DFT results

## Mg3S2Se in P-3m1, (11-20) in-plane biaxial strain of +2%
PW91 results
computed lowest direct band-gap energy E_dir: 2.716 eV

## Zn4SeTe3 in I-42m
HSE06 hybrid DFT results
computed lowest direct band-gap energy E_dir: 2.099 eV

## α-trisilicon tetranitride, (0001) in-plane biaxial strain of +0.5%
HSE06@PBE results
computed lowest direct band-gap energy E_dir: 6.092 eV
experimental value: unstrained Si3N4 (P31c): optical gap = 5.6 eV (powder, diffuse reflectance edge)

## CdHgI4 in P-4m2, -2.25% biaxial strain in the (001) plane, other dimensions held
PBE+D3(BJ) results
computed lowest direct band-gap energy E_dir: 1.458 eV

## BiSb3SeTe5 in R3m, +1.5% shear strain between [100] and [010]
DFT-LDA results
remark: doubtful: the gap is so narrow that the bands may be crossed or inverted
computed lowest direct band-gap energy E_dir: 0.057 eV

## Ge4SSe2Te in Pm, [100] axis strained uniaxially by -1%
DFT-LDA results
computed lowest direct band-gap energy E_dir: 0.620 eV

## arsenopyrite iron arsenide sulfide, +2.25% shear, axes [100] and [010]
rSCAN results
computed lowest direct band-gap energy E_dir: 1.060 eV
experimental value: unstrained FeAsS (P21/c): band gap = 0.78 eV

## Sr2HfZrO6 in P4/mmm
HSE06@PBE results
computed lowest direct band-gap energy E_dir: 5.662 eV

## CdCl2 (cadmium dichloride) in Pnnm
HSE06 hybrid DFT results
computed lowest direct band-gap energy E_dir: 4.301 eV
experimental value: CdCl2 (R-3m): band gap = 6.4 eV (single crystal, near-normal-incidence reflectance)

## Zn4S2SeTe in Pmm2, (010) in-plane biaxial strain of -2%
HSE06@PBE results
computed lowest direct band-gap energy E_dir: 2.069 eV

## Y3Sc2BN6 in P2/m
DFT (PBEsol) results
computed lowest direct band-gap energy E_dir: 0.179 eV

## β-InGaO3
HSE06@PBE results
computed lowest direct band-gap energy E_dir: 2.771 eV
experimental value: band gap = 3.3 eV (β-Ga2O3 type, approximate)

## BaB2ZrO6 in R-3, -3% biaxial strain in (0001), no Poisson relaxation
DFT (PBEsol) results
computed lowest direct band-gap energy E_dir: 4.833 eV

## Cd4SSeTe2 in P3m1, [0001] axis strained uniaxially by -1%
HSE06 hybrid DFT results
computed lowest direct band-gap energy E_dir: 0.783 eV

## Na2HfMoO6 in R3
HSE06@PBE results
computed lowest direct band-gap energy E_dir: 3.639 eV

## SnSi7 in P-43m
PBEsol+SOC results
remark: doubtful: the gap is so narrow that the bands may be crossed or inverted
computed lowest direct band-gap energy E_dir: 0.052 eV